CsAu(SO4)2 (P21/c): calculated and measured properties

Volume. Calculations give 16.53 Å³/atom with r2SCAN. Experiment gives 16.11 Å³/atom (diffraction).